Computed values

With PET-OMAD-S+D3(BJ) (machine-learned potential), we obtain for AlB5N5P (space group P3m1) (at 8 GPa) a volume per atom of 7.9 Å^3/atom. With DFT (PBE), we obtain for rock-salt scandium monophosphide a volume per atom of 18.8 Å^3/atom. When ScP (Fm-3m) is measured, the volume is 18.74 Å³/atom (diffraction). With DFT-LDA, we obtain for indium metal (space group I-43d) a volume per atom of 25.0 Å^3/atom. Experimentally, In (I4/mmm) has a volume of 26.02 Å³/atom (diffraction). Calculations on B2 MgAu (space group Pm-3m) (at 15 GPa) with AM05 yield a volume per atom of 15.4 Å^3/atom. When MgAu (Pm-3m) at ambient pressure is measured, the volume is 17.48 Å³/atom (diffraction). Calculations on NiCu5 intermetallic (space group C2/m) (-1% biaxial strain in the (001) plane) with r2SCAN meta-GGA yield a volume per atom of 11.1 Å^3/atom. Calculations on Sr2ZrNbO6 (space group I4/m) with MACE-MPA-0 (machine-learned potential) yield a volume per atom of 14.0 Å^3/atom. Calculations on L12-ordered AgAu3 (+1.5% biaxial strain in the (001) plane) with SevenNet-l3i5 (machine-learned potential) yield a volume per atom of 18.2 Å^3/atom. With Stillinger-Weber (force field), we obtain for ordered CdTe0.5S0.5 (space group P-4m2) a volume per atom of 29.1 Å^3/atom. Calculations on ordered Ga0.25Al0.75N (space group Cm) (+1.2% biaxial strain in the (001) plane) with PET-OMat-S+D3(BJ) (machine-learned potential) yield a volume per atom of 10.8 Å^3/atom. With r2SCAN meta-GGA, we obtain for PbMg3S4 (lead magnesium sulfide) (space group R3m) a volume per atom of 25.2 Å^3/atom. With DFT (PBE), we obtain for ZnTiCO (space group R3m) a volume per atom of 12.8 Å^3/atom. With DFT (PBEsol), we obtain for TiWN2 (titanium tungsten nitride) (space group R-3m) a volume per atom of 9.6 Å^3/atom. Calculations on GeO2 (space group Pccn) (+1.5% biaxial strain in the (001) plane) with r2SCAN meta-GGA yield a volume per atom of 16.2 Å^3/atom. Measurements on unstrained GeO2 (P42/mnm) find a volume of 9.21 Å³/atom (diffraction). Calculations on ordered Sc0.875In0.125N (space group C2/m) (-1% biaxial strain in the (010) plane) with r2SCAN+D3(BJ)-ATM yield a volume per atom of 11.3 Å^3/atom. With DFT-LDA, we obtain for cubic CsPbF3 (space group Pm-3m) (+1% uniaxial strain along [111]) a volume per atom of 21.0 Å^3/atom. Experimentally, unstrained CsPbF3 (Pm-3m) has a volume of 22.12 Å³/atom (diffraction). With r2SCAN+rVV10, we obtain for cubic perovskite caesium calcium chloride (space group Pm-3m) (-1.5% biaxial strain in the (110) plane) a volume per atom of 30.3 Å^3/atom. Calculations on gallium mononitride with DFT-LDA yield a volume per atom of 11.1 Å^3/atom. Measurements on it find a volume of 11.52 Å³/atom (diffraction). With DFT-LDA, we obtain for MnWCoNi (space group Fmmm) (+1.5% biaxial strain in the (001) plane) a volume per atom of 11.4 Å^3/atom. With PET-MAD-S 1.6 (machine-learned potential), we obtain for SrSnPb2 intermetallic (space group P4/mmm) (at 1.5 GPa) a volume per atom of 29.6 Å^3/atom. With PET-OMat-S+D3(BJ) (machine-learned potential), we obtain for Y2InN3 (space group P-3m1) a volume per atom of 13.8 Å^3/atom. With DFT (PBE), we obtain for Li2AuGa intermetallic (space group F-43m) a volume per atom of 15.1 Å^3/atom. Measurements on it find a volume of 14.81 Å³/atom (diffraction). With r2SCAN meta-GGA, we obtain for Cs2PtBr3F3 (space group Fmm2) a volume per atom of 29.2 Å^3/atom. With DFT (PBEsol), we obtain for cubic perovskite cesium cadmium trichloride (+3% biaxial strain in the (001) plane) a volume per atom of 29.5 Å^3/atom. In experiments on unstrained CsCdCl3 (Pm-3m), the volume is 28.12 Å³/atom (diffraction). With r2SCAN meta-GGA, we obtain for ordered Ga0.5Al0.5Bi (space group P-4m2) (+2% uniaxial strain along [001]) a volume per atom of 32.4 Å^3/atom.